Calculated properties

formula  space group  case  functional  result  measured
tetragonal EuRu$_{2}$As$_{2}$  I4/mmm  -  r²SCAN  cell volume per atom 18.8 Å³ per atom  -
Pd/Pd(100) at 480 K and 0.05 ML/s  -  -  VASP (PBE)  terrace diffusion barrier 0.737 eV; log₁₀(N$_{isl}$/cm⁻²) 12.12; seed-layer fraction not covered at 1 monolayers 20.8 %; atoms embedded in the seed layer by exchange 0.0 %  -
cubic Rh$_{2}$NiGe  Fm$\bar{3}$m  -  r²SCAN  net spin moment 0.31 Bohr magnetons per atom  saturation moment per atom 0.1425 μB (4.2 K, magnetization)
monoclinic PbGeS$_{2}$  P2$_{1}$/m  -  rev-vdW-DF2  formation energy -0.42 eV per atom  -
trigonal Cs$_{3}$Sc(AsO$_{4}$)$_{2}$  P$\bar{3}$m1  -  HSE  calculated direct band gap 6.04 eV  -
rhombohedral CsPt$_{2}$Ge  R$\bar{3}$m  -  GGA-PBE  cell volume per atom 28.0 Å³ per atom  -
NiAuSn2  P-3m1  -  r²SCAN  net spin moment 0.00 Bohr magnetons per atom  -
tetragonal AcCuAlSi$_{2}$  I4mm  (1 0 0)-oriented surface  r²SCAN  work function φ 3.72 eV  -